Calculated properties

Tersoff (force field) run on wurtzite GaN (space group P63mc), +1.5% uniaxial strain along [11-20] (remark: without LO-TO splitting) finished: highest zone-center phonon frequency = 782 cm-1; vs observed: unstrained GaN (P63mc): highest zone-centre phonon 692 cm⁻¹ (300 K, inelastic x-ray scattering)
r2SCAN+D3(BJ) run on Zn3S2Te (space group I-4m2) finished: volume = 22.0 Å³/atom
PET-OMat-S (machine-learned potential) run on ZrRuBi (space group P-62m) (remark: without LO-TO splitting) finished: highest zone-center phonon frequency = 210 cm-1
r²SCAN run on InGaAlAs3 (space group Cm) finished: formation energy = -0.48 eV/atom
PBEsol run on ScAlO3 (space group C2/m), on the lattice of ScGaO3 (remark: doubtful) finished: hole mass (harmonic mean over directions) = 2.381 m_e
PBEsol run on W3Mo (space group C2/m), Immm order finished: volume = 15.6 Å³/atom
optB88-vdW run on HfNCl (space group R-3m), +1.5% biaxial strain in the (0001) plane finished: volume = 17.2 Å³/atom
PBEsol run on A-type Y2O3 (space group P-3m1), shear strain of +1.5% between the [11-20] and [0001] directions finished: energy relative to the unstrained cell = 0.816 meV/atom, shear stress = 1.314 GPa
GFN1-xTB (tight binding) run on InP, +1% biaxial strain parallel to (001) finished: energy relative to the unstrained cell = 1.273 meV/atom, mean in-plane stress, positive in tension = 0.764 GPa
PBEsol run on Sn2SeTe (space group R-3m) finished: formation energy = -0.36 eV/atom
r²SCAN run on Sr3Hf2SnO9 (space group P4/mmm), at 5 GPa finished: volume = 13.4 Å³/atom
r²SCAN run on ZrTaNb2N4 (space group P3m1), +2.4% biaxial strain parallel to (0001) finished: lattice constant a = 3.081 Å, lattice constant c = 11.05 Å, density = 9.399 g/cm³, mean distance to the nearest neighbour = 2.233 Å, shortest distance from N to its first shell of neighbours = 2.206 Å, longest distance from N to its first shell of neighbours = 2.303 Å
HSE06 run on BiSbTe3 (space group R3m), -2.25% (0001) biaxial strain, out-of-plane dimension fixed finished: calculated smallest direct gap = 0.318 eV
PBE+D3(BJ) run on WMo2VS8 (space group P3m1), +3% [11-20] uniaxial strain finished: lattice constant a = 3.155 Å, lattice constant c = 23.80 Å, density = 5.429 g/cm³, mean distance to the nearest neighbour = 2.380 Å, shortest distance from V to its first shell of neighbours = 2.342 Å, longest distance from V to its first shell of neighbours = 2.366 Å
PET-MAD-S 1.6 (machine-learned potential) run on Ca4PNbS8 (space group C2/m) finished: shear modulus (Hill average) = 27.27 GPa, Young's modulus (Hill average) = 70.51 GPa
PBEsol run on SrCaFeBiO6 (space group F-43m), keeping the SrCaFeNbO6 lattice finished: density of states within about 0.2 eV of the Fermi level = 0.530 states/eV per atom, spin polarisation near the Fermi level = -85.35 %, largest spin moment on one atom = 1.957 μB